DFT results

At the RPA@r2SCAN level, orthorhombic HfTiW2Si2 (hafnium titanium tungsten silicide) in Amm2, orthorhombic shows a formation energy of -0.10 eV/atom. At the PET-OMat-S (machine-learned potential) level, Ti5Cr3C2N2 in C2 shows a volume of 11.9 Å³/atom. At the r2SCAN level, trigonal ZnSbP in P3m1, trigonal shows a density of states within about 0.2 eV of the Fermi level of 0.341 states/eV per atom and a mean Fermi velocity of 9.113 10⁵ m/s. According to PBEsol, tetragonal Pt5NiAg4 intermetallic in P4/mmm, tetragonal (constrained to the Pt5NiZn4 lattice) (remark: doubtful) has a spin polarisation near the Fermi level of -12.62 %. At the HSE06 level, MgTl2CdF6 in P4/mmm (at 6 GPa) shows a volume of 14.7 Å³/atom. According to r2SCAN, beta-BiNbO4 (+1% isotropic strain within the (010) plane) has a volume of 13.9 Å³/atom. In experiments on unstrained BiNbO4 (P-1), the volume is 13.55 Å³/atom (diffraction). According to PET-OMAD-S (machine-learned potential), tetragonal BaAl2ZrO6 (barium aluminum zirconium oxide) in P4/mmm, tetragonal (at 20 GPa) has a volume of 9.6 Å³/atom. According to DD-RSH-CAM, alpha-quartz SiO2 in P3221 (+2.4% shear strain between [11-20] and [0001]) has a calculated band gap of 10.72 eV. Measurements on unstrained SiO2 (hexagonal, P3121) find a band gap of 8.9 eV (direct). According to r2SCAN, tetragonal Pd6Si (palladium silicide) in P4/mmm, tetragonal has a density of states within about 0.2 eV of the Fermi level of 0.487 states/eV per atom. According to PBEsol, orthorhombic MnPd5 intermetallic in Amm2, orthorhombic (-0.75% strain applied along the [100] axis) has a calculated band gap of 0.00 eV. At the rev-vdW-DF2 level, trigonal V2MoS4Se2 in P3m1, trigonal shows a formation energy of -0.90 eV/atom. According to r2SCAN, monoclinic Cd6STeSe4 in C2/m, monoclinic has a density of states within about 0.4 eV of the Fermi level of 0.269 states/eV per atom. According to HSE06, tetragonal Ti2RuNiBi2 intermetallic in I-42d, tetragonal has a volume of 19.0 Å³/atom. At the r2SCAN-L level, rhombohedral HfCoNiSi3 (hafnium cobalt nickel silicide) in R3m, rhombohedral shows a calculated band gap of 0.00 eV. At the PBEsol+SOC level, Sr3NiN2O in P4/mmm shows a largest spin moment on one atom of 0.937 μB and a largest orbital moment on one atom, in size of 0.015 μB. According to GW (G0W0 from r2SCAN), cubic Li3BiO4 (lithium bismuth oxide) in I-43m, cubic has a calculated smallest direct gap of 3.450 eV.